DFT results

Calculations on triclinic C$_{7}$H$_{7}$IN$_{2}$S in P$\bar{1}$, no. 2 (pressure: 2 GPa) with PET-OMat-S+D3(BJ) (machine-learned potential) yield a volume of 10.7 Å³ per atom.
Calculations on rhombohedral FeTi$_{3}$Te$_{6}$ in R$\bar{3}$, no. 148 with DFT (PBEsol) yield a lowest optical phonon at the zone centre (negative if imaginary) of 98.82 cm⁻¹.
In the lab, unstrained TiS2 (C2/m) shows a volume of 39.12 Å³/atom (diffraction). Calculations on spinel TiS$_{2}$ ((110) biaxial strain, ε = -1%) with DFT-LDA yield a volume of 17.7 Å³ per atom.
Calculations on orthorhombic CuOsLa$_{2}$Si$_{4}$ in Amm2, no. 38 with SevenNet-0 (machine-learned potential) yield a formation energy of -0.66 eV per atom.
Calculations on Sr2WTiO6 in C2/m (-2.4% uniaxial strain along [100], other dimensions held) with r2SCAN meta-GGA yield a density of states within about 0.2 eV of the Fermi level of 0.280 states/eV per atom, an energy relative to the unstrained cell of 7.834 meV/atom and a uniaxial stress, positive in tension of -8.109 GPa.
Calculations on trigonal ordered Hf$_{0.75}$Zr$_{0.25}$Sb$_{0.5}$As$_{0.5}$ in P$\bar{3}$m1, no. 164 (P$\bar{3}$m1 site ordering, fraction of unlike pairs = 5%) with PET-MAD-S 1.6 (machine-learned potential) yield a volume of 21.8 Å³ per atom.
Calculations on CoNi5S8 in F-43m (+2.4% uniaxial strain along [110]) with DFT (PBEsol) yield a density of states within about 0.4 eV of the Fermi level of 0.582 states/eV per atom, an energy relative to the unstrained cell of 3.450 meV/atom and a uniaxial stress, positive in tension of 3.243 GPa.
Calculations on trigonal Al$_{2}$Fe$_{3}$Si in P$\bar{3}$m1, no. 164 (+2% (0001) biaxial strain, out-of-plane dimension fixed) with TASK (remark: doubtful: the run may have ended in a false, metastable or unconverged electronic or spin state) yield a magnetic moment of 0.92 μB per atom.
Calculations on monoclinic PbBaAs in P2$_{1}$/m, no. 11 with r2SCAN meta-GGA yield a density of states within about 0.2 eV of the Fermi level of 0.565 states/eV per atom.
With r2SCAN meta-GGA, we obtain for monoclinic ordered GeSe$_{0.25}$Te$_{0.75}$ in Cm, no. 8 ((001) biaxial strain, ε = -3.6%) an energy relative to the unstrained cell of 10.71 meV/atom and a mean in-plane stress, positive in tension of -0.884 GPa.
Calculations on rhombohedral Al$_{2}$Sc$_{3}$Y$_{3}$N$_{8}$ in R3m, no. 160 with DFT (PBEsol) yield a bulk modulus of 198 GPa.
Calculations on tetragonal Al$_{4}$PtNiIr$_{4}$Mn$_{2}$Ti$_{4}$ in I$\bar{4}$2m, no. 121 with HSE03 yield a computed band gap of 0.00 eV.
With r2SCAN meta-GGA, we obtain for orthorhombic AlGa$_{6}$N$_{3}$As$_{4}$ in Imm2, no. 44 (+2.25% [010]/[001] shear strain) a mean distance to the nearest neighbour of 2.198 Å, a shortest distance from As to its first shell of neighbours of 2.365 Å and a longest distance from As to its first shell of neighbours of 2.400 Å.
Calculations on tetragonal ordered Sn$_{0.125}$Si$_{0.875}$ in P$\bar{4}$m2, no. 115 with SevenNet-0 (machine-learned potential) yield a volume of 21.7 Å³ per atom.
Calculations on rhombohedral B$_{2}$PAs in R3m, no. 160 ((10$\bar{1}$0) biaxial strain, ε = -1.2%) with DFT (PBEsol) yield an electron effective mass of 0.30 electron masses.
Calculations on orthorhombic VAg$_{3}$Se$_{4}$ in Imm2, no. 44 with PBEsol+DMFT yield a largest lasting moment of a d shell in the paramagnet of 0.572 μB, a largest instantaneous moment of a d shell of 1.877 μB and a mass enhancement of the quasiparticles of 1.826.
Calculations on Pb2Cd2SSe3 in R3m with HISS+SOC yield a computed smallest direct gap of 1.609 eV.
With DFT (PBEsol), we obtain for Ca3CoO in Pm-3m a bulk modulus of 51 GPa.
With r2SCAN meta-GGA, we obtain for rhombohedral TiSrH$_{4}$ in R$\bar{3}$m, no. 166 (pressure: 8 GPa) a change in volume of -9.116 %.
Calculations on wolframite-type MnMoO4 in P2/c with r2SCAN+SOC yield a largest spin moment on one atom of 4.390 μB and a largest orbital moment on one atom, in size of 0.006 μB.
Experimentally, FeSi2 (β, Cmce) has a formation enthalpy of -81.2 kJ/mol. With OFR2, we obtain for gamma-FeSi$_{2}$ a formation energy of -0.22 eV per atom.
With DFT (PBEsol), we obtain for tetragonal NaK$_{2}$GeOF$_{5}$ in I4mm, no. 107 (+2.25% (110) biaxial strain, out-of-plane dimension fixed) an electron effective mass of 0.56 electron masses.
With GAM, we obtain for orthorhombic Bi$_{2}$TeO$_{6}$ in Cmce, no. 64 ((100) biaxial strain, ε = -1%) a computed smallest direct gap of 1.512 eV.
Calculations on Hg3SeTe2 in I-4m2 with PET-MAD-S 1.6 (machine-learned potential) yield a lowest optical phonon at the zone centre (negative if imaginary) of 16.52 cm⁻¹.